Simulation summary

- Y<sub>3</sub>CF<sub>5</sub> (P-62m, #189): GGA-PBEsol (remark: doubtful) hole mass (harmonic mean over directions) 0.569 m_e
- epsilon-FeSi (P213): CHGNet 0.3.0 (machine-learned potential) volume 11 Å³ per atom
- CaCN<sub>2</sub> (R-3m, #166), +2.4% [11-20] uniaxial strain, lateral dimensions fixed: SCAN hole mass (harmonic mean over directions) 0.883 m_e, energy relative to the unstrained cell 2.771 meV/atom, uniaxial stress, positive in tension 2.441 GPa
- ε-InSe (P-6m2, #187): RPBE+D3 calculated band gap 0.3 eV; vs observed: band gap 1.31 eV (4 K, near-band-edge photoluminescence peak)